formula & symmetry & system & theory & result & experiment \\
\hline
GaAl₄PAs₄ & No. 44 & under 6 GPa pressure & PET-OMAD-S (machine-learned potential) & lowest optical phonon at the zone centre (negative if imaginary) 62.02 cm⁻¹ & - \\
NaCu₃TiS₄ & No. 215 & - & PET-OMat-S (machine-learned potential) & lowest optical phonon at the zone centre (negative if imaginary) 81.65 cm⁻¹; mean lattice thermal conductivity at 300 K 1.649 W/(m K); mean lattice thermal conductivity at 300 K with a single isotope of each element 1.654 W/(m K) & - \\
In3GaP2As2 & Amm2 & +2.25% shear strain between [100] and [010] & r2SCAN meta-GGA & lowest optical phonon at the zone centre (negative if imaginary) 47.11 cm⁻¹ & - \\
Ba₃In₂O₆ & No. 139 & - & r2SCAN meta-GGA & lowest optical phonon at the zone centre (negative if imaginary) 59.90 cm⁻¹; mean electronic relative permittivity 4.239; long-wavelength refractive index (mean over directions) 2.059 & - \\
Ca₄N₂ClI & No. 187 & under 8 GPa pressure & DFT (PBEsol) & lowest optical phonon at the zone centre (negative if imaginary) 81.99 cm⁻¹ & - \\
Ba₂Cu₂Cd₂S₅ & No. 12 & under uniaxial strain of -2% in the [001] direction & DFT (PBEsol) & lowest optical phonon at the zone centre (negative if imaginary) 37.34 cm⁻¹ & - \\
Sr₂ScNbO₆ & No. 225 & - & BEEF-vdW & lowest optical phonon at the zone centre (negative if imaginary) -140.7 cm⁻¹ & - \\
cubic potassium tantalate & - & +2.4% strain along [001], no Poisson relaxation & DFT (PBEsol) & lowest optical phonon at the zone centre (negative if imaginary) -199.1 cm⁻¹; mean electronic relative permittivity 5.512; long-wavelength refractive index (mean over directions) 2.348; birefringence (extraordinary less ordinary index) 0.018 & unstrained KTaO3 (Pm-3m): electronic permittivity 4.3 (single crystal, infrared reflectivity), refractive index 2.216 (single crystal) \\
GaBiS₄ & No. 65 & - & DFT (PBEsol) & lowest optical phonon at the zone centre (negative if imaginary) -95.40 cm⁻¹ & - \\
InS (indium monosulfide) & No. 58 & +1% biaxial strain in (001), no Poisson relaxation & r2SCAN meta-GGA & lowest optical phonon at the zone centre (negative if imaginary) 42.67 cm⁻¹; mean electronic relative permittivity 7.737; long-wavelength refractive index (mean over directions) 2.782 & - \\
Cr2S3Se & P3m1 & - & PET-MAD-S 1.6+D3(BJ) (machine-learned potential) & lowest optical phonon at the zone centre (negative if imaginary) 28.99 cm⁻¹ & - \\
BaAu₂In & No. 166 & - & DFT (PBEsol) & lowest optical phonon at the zone centre (negative if imaginary) 50.02 cm⁻¹; resistivity from phonons at 300 K (in the basal plane) 19.60 μΩ cm; resistivity from phonons at 300 K (along c) 87.82 μΩ cm; electron-phonon coupling constant λ 0.716; electrons' mean free path at 300 K 5.716 nm & - \\
In4AsPSb2 & I-4 & - & DFT (PBEsol) & lowest optical phonon at the zone centre (negative if imaginary) 43.33 cm⁻¹ & - \\
Rb₂BaCd₂O₄ & No. 12 & lattice parameters set to Cs₂BaCd₂O₄ values & DFT (PBEsol) & lowest optical phonon at the zone centre (negative if imaginary) 48.69 cm⁻¹ & - \\
Cd3Zn4Se7 & R3 & - & r2SCAN meta-GGA & lowest optical phonon at the zone centre (negative if imaginary) 50.57 cm⁻¹ & - \\
MgCu₂SiSeTe₃ & No. 8 & - & HISS & lowest optical phonon at the zone centre (negative if imaginary) 55.72 cm⁻¹ & - \\